- diamond cubic Si in Fd-3m: HSE06 computed widest band gap in the vicinity of the Fermi level 1.212 eV, computed occupied-unoccupied gap 1.212 eV [measured: band gap 1.12 eV (diamond structure)]
- MnP-type PtGe in Pnma, (001) surface, 12.2 Å film: PBEsol work function 4.6 eV
- WMo in #65: PBEsol electronic DOS in a window of about ±0.2 eV centered on the Fermi energy 0.543 states/eV per atom
- MoAl5 in #2, Zn_{Al} (next to 9 Al and 3 Mo), 1/30 substitution: r2SCAN cell parameter a 4.909 angstrom, cell parameter along the b axis 4.910 angstrom, c 9.150 angstrom, average distance from the dopant site to its 12 nearest neighbors 2.777 angstrom, change in average atomic volume -0.086 %
- ScHf2ZrN in #63: PBE mixing enthalpy with respect to Cmcm ScZr3N and Cmcm ScHf3N -12.57 meV per atom
- rock-salt CdO, (001) facet, 18.8 Å thin film: optB86b-vdW work function 5.1 eV
- SnGe in #164, (10-10) facet, H-passivated thin film, t = 7.4 Å: revPBE+D3(BJ) work function 4.1 eV
- CoFe in #67, (010) facet, 7.9 Å thin film: PBEsol specific surface energy 2.7 J/m^2
- rutile (TiO2), In_{Ti}, 25% In substitution: LDA (remark: doubtful: the moment doesn't fit the electron count, so bands are partly filled on this k-mesh) net spin magnetic moment per cell 0.580 Bohr magnetons, highest spin magnetic moment among all atomic sites 0.097 Bohr magnetons
- Ag: MACE-MPA-0 (machine-learned potential) average volume per atom 18 Å^3/atom [measured: volume 17.05 Å³/atom (293 K, diffraction)]
- InGaAl2P4 in #8, (010) facet, 7.9 Å thin film: PBE ionization potential (IP) 5.6 eV
- InGaS2 in #160, two-dimensional structure, 3-layer slab: PBE0@PBE (remark: doubtful) ionization potential (IP) 6.1 eV
- galena (PbS) in #225, (110) facet, 14.6 Å thin film: PBEsol mean nearest-neighbor separation 2.837 angstrom, distance between the top and bottom atomic planes of the slab 12.33 angstrom, shortest interatomic contact 2.775 angstrom
- AuZnGa in #189: PBEsol average volume per atom 16 Å^3/atom
- CsScF4 in I-4m2, (100) surface, 12.2 Å film: optB88-vdW electron affinity 2.6 eV
- TiNbRu2 in #123, (110) facet, 4.4 Å thin film: PBEsol work function 4.1 eV
- SnGeSb2 in I-42d, (110) surface, 5.7 Å film: r2SCAN (remark: doubtful) electronic DOS in a window of about ±0.2 eV centered on the Fermi energy 0.165 states/eV per atom
- W2MoSi6 in #69: MACE-MPA-0 (machine-learned potential) heat of formation -0.4 eV atom⁻¹
- In4As3Sb in #121: PBE+D3(BJ) average volume per atom 30 Å^3/atom
- Zn6Te3S2Se in P-4m2: PBEsol mass per unit volume 5.316 g/cm3, mean nearest-neighbor separation 2.453 angstrom, cell parameter a 4.084 angstrom, c 17.20 angstrom, average nearest-neighbor distance around S (CN = 4) 2.382 angstrom, average nearest-neighbor distance around Te (CN = 4) 2.588 angstrom
- TiSnS3Se in #156, neutral Se_{Ti}, supercell size: 24 atoms, reference: pure elements: PBE+D3(BJ) formation energy E_f 4.4 eV
- Na2HgSn in #216, (110) facet, 5.1 Å thin film: PBEsol work function 2.7 eV
- W3MoSe4Te4 in Cm, neutral Se interstitial, 24-atom cell, from the pure elements: PET-OMat-S+D3(BJ) (machine-learned potential) formation energy E_f 2.9 eV
- PdNi3Ge2Si2 in Pm, neutral Si vacancy (6-fold site), 32-atom cell: PBEsol average outward movement of the atoms coordinating the defect site 0.018 angstrom, maximum change in position of a host atom 0.153 angstrom
- HfNi2Si2 in #139, (100) facet, 7.5 Å thin film: revPBE specific surface energy 2.3 J/m^2
- δ′-Ti2N in I41/amd: PBEsol average volume per atom 12 Å^3/atom [measured: volume 12.58 Å³/atom (diffraction)]
- YAlN2 in #156, (11-20) facet, 3.5 Å thin film: PBEsol mean nearest-neighbor separation 1.890 angstrom, distance between the top and bottom atomic planes of the slab 1.987 angstrom, shortest interatomic contact 1.810 angstrom
- TiSi2O6 in #5: PBEsol static dielectric constant ε_0 6
- BiSbSeTe2 in R3m: PBE+D3(BJ) compression modulus 39 GPa
- AuInSn2 in #99, Ag_{Au}, 25% Ag substitution: PBEsol (remark: doubtful) electronic DOS in a window of about ±0.4 eV centered on the Fermi energy 0.413 states/eV per atom
- CdSe, (10-10) slab, thickness ≈ 11 Å: r2SCAN electron affinity 4.2 eV
- ScGa2Al3N6 in #12: PBE heat of formation -0.9 eV atom⁻¹